Q: What does AM05 give for Al4Sb3As (R-3m) (at 1.5 GPa)?
A: The mean atomic volume is 21.3 Å³ per atom.

Q: What does r²SCAN-L give for Al$_{5}$N$_{2}$As$_{3}$ (I$\bar{4}$m2, #119)?
A: The mean atomic volume is 16.8 Å³ per atom.

Q: What does HISS give for BaCa$_{3}$Ge$_{8}$ (R32, #155) (-3% [0001] uniaxial strain)?
A: The mean atomic volume is 24.2 Å³ per atom.

Q: What does DFT-PBEsol give for Cu$_{2}$Ni (Cmcm, #63)?
A: The mean atomic volume is 11.0 Å³ per atom.

Task: estimate the AM05 result for ZrSiC$_{2}$ (P3m1, #156) ((0001) in-plane biaxial strain of +1.2%).
Answer: mean atomic volume 13.3 Å³ per atom

Q: What does SCAN+rVV10 give for ScPdNi$_{4}$ (F$\bar{4}$3m, #216)?
A: The mean atomic volume is 12.4 Å³ per atom.

Task: estimate the DFT (LDA) result for GeSiC$_{2}$ (R3m, #160) (under 20 GPa).
Answer: mean atomic volume 10.4 Å³ per atom

Q: What does DFT-r2SCAN give for GaB$_{4}$AsP$_{3}$Sb (P1, #1)?
A: The mean atomic volume is 14.7 Å³ per atom.

Task: estimate the r²SCAN+D3(BJ) result for HfTiSe4 (P2/m).
Answer: mean atomic volume 23.6 Å³ per atom

Task: estimate the DFT (LDA) result for K$_{2}$SnH$_{6}$ (Fm$\bar{3}$m, #225).
Answer: mean atomic volume 13.6 Å³ per atom

Measurements on CaTe (Fm-3m) find a volume of 31.93 Å³/atom (diffraction).
Task: estimate the DFT-r2SCAN result for calcium monotelluride (P6$_{3}$/mmc, #194).
Answer: mean atomic volume 40.0 Å³ per atom

Q: What does DFT-HSE06 give for YScSb$_{2}$O$_{8}$ (I$\bar{4}$m2, #119)?
A: The mean atomic volume is 13.8 Å³ per atom.

Q: What does PET-OMAD-S (machine-learned potential) give for HfCoNiSi$_{3}$ (R3m, #160) ((0001) in-plane biaxial strain of +1%)?
A: The mean atomic volume is 14.4 Å³ per atom.

Task: estimate the HSEsol+SOC result for TiRh2Al (I4/mmm).
Answer: mean atomic volume 13.6 Å³ per atom

Q: What does PET-OMAD-S (machine-learned potential) give for In3BP4 (Pmm2)?
A: The mean atomic volume is 21.2 Å³ per atom.

Task: estimate the BEEF-vdW result for TaAu (P4/mmm, #123).
Answer: mean atomic volume 17.9 Å³ per atom

Task: estimate the optPBE-vdW result for PoSe$_{2}$ (C2/m, #12).
Answer: mean atomic volume 30.4 Å³ per atom

Task: estimate the DFT-r2SCAN result for Mg2Zn3 (R-3m).
Answer: mean atomic volume 17.5 Å³ per atom

Experimentally, LiAg2In (Fm-3m) has a volume of 17.72 Å³/atom (diffraction).
Q: What does DFT-PBEsol give for Heusler LiAg$_{2}$In?
A: The mean atomic volume is 17.2 Å³ per atom.

Task: estimate the r²SCAN+D3(BJ) result for Pt$_{3}$SeS$_{3}$Te$_{2}$ (P3m1, #156) ((0001) in-plane biaxial strain of +2.4%).
Answer: mean atomic volume 20.6 Å³ per atom

Q: What does PET-MAD-S 1.6 (machine-learned potential) give for Rb$_{4}$BeP$_{2}$ (R$\bar{3}$m, #166)?
A: The mean atomic volume is 35.8 Å³ per atom.

In experiments on Li3TaO4 (C2/c), the volume is 9.43 Å³/atom (293 K, diffraction).
Task: estimate the DFT-r2SCAN result for Li3TaO4 (C2/m).
Answer: mean atomic volume 9.3 Å³ per atom

In the lab, YbMg2Sb2 (P-3m1) shows a volume of 28.24 Å³/atom (diffraction).
Task: estimate the MACE-MPA-0 (machine-learned potential) result for YbMg2Sb2 (P-3m1).
Answer: mean atomic volume 28.9 Å³ per atom

Task: estimate the DFT-HSE06 result for InB3As2Sb2 (R3m).
Answer: mean atomic volume 19.1 Å³ per atom